DFT results

HfNb₂TiSi₈ (space group No. 38)
functional: r2SCAN
remark: doubtful: it includes the strain energy of another functional's geometry
heat of formation: -0.46 eV atom⁻¹

ordered W₀.₇₅Mo₀.₂₅Fe₂ (space group No. 156), -1% biaxial strain in the (10-10) plane
functional: SevenNet-0 (machine-learned potential)
strain energy Es: 3.070 meV/atom
direction-averaged in-plane stress σip (positive for tension): -4.139 GPa

TiSiC₂ (space group No. 186), -2% biaxial strain in the (0001) plane
functional: PBE
remark: without LO-TO splitting
highest optical phonon frequency at Γ: 796 cm^-1

NbMoN₂ (space group No. 164)
functional: PBE
unit-cell parameter a: 2.896 Å
length of lattice vector c: 5.767 Å
ρ: 8.599 g/cm^3
mean nearest-neighbor separation: 2.199 Å
shortest center-to-vertex distance in the Nb coordination polyhedron: 2.225 Å
largest Nb–ligand distance in the first coordination shell: 2.225 Å

SnSSe (space group No. 160), -0.8% uniaxial strain along [1-100]
functional: PBE
volume: 26.6 A^3/atom

HfTiCu₂Ge₂ (space group No. 65)
functional: PBE
heat of formation: -0.46 eV atom⁻¹

Mg₃Sb₂ (trimagnesium diantimonide) (space group No. 164)
functional: vdW-DF-C09
volume: 26.3 A^3/atom
lab value: volume = 26.18 Å³/atom (diffraction)

rock salt carborundum
functional: LDA
D(E) averaged from about 0.2 eV below to about 0.2 eV above EF: 0.152 states/eV per atom
avg. Fermi velocity vF: 4.836 10⁵ m/s

CdI₂ (cadmium diiodide) (space group No. 137)
functional: HSE06
calculated Eg^dir: 3.170 eV
lab value: CdI2 (P63mc): smallest direct gap = 3.8 eV (at an unstated temperature, by optical reflectivity, on a single crystal)

InAlN2 (space group P3m1), +0.5% biaxial strain in the (0001) plane
functional: PBEsol
remark: doubtful
static dielectric constant κ: 11.0

KLaZr2O6 (space group Amm2)
functional: WC
volume: 14.0 A^3/atom

AuBi4 (space group Ccce)
functional: PET-OMAD-S (machine-learned potential)
wavenumber of the lowest-lying optical phonon at the Brillouin zone centre (negative if imaginary): 19.76 cm^-1

Li₂PtF₆ (lithium hexafluoroplatinate(IV)) (space group No. 136), +3% biaxial strain in the (001) plane, other dimensions held
functional: PBEsol
mean nearest-neighbor separation: 1.979 Å
shortest center-to-vertex distance in the Pt coordination polyhedron: 1.955 Å
largest Pt–ligand distance in the first coordination shell: 1.960 Å

SnGeBi₂Te₅ (space group No. 1), P1 order with 56% unlike pairs
functional: PBEsol
heat of formation: -0.15 eV atom⁻¹

HfZrGe₂O₈ (space group No. 119)
functional: PBEsol
calculated Eg^dir: 4.234 eV

NbZr₃O₈ (space group No. 25)
functional: LDA
volume: 10.6 A^3/atom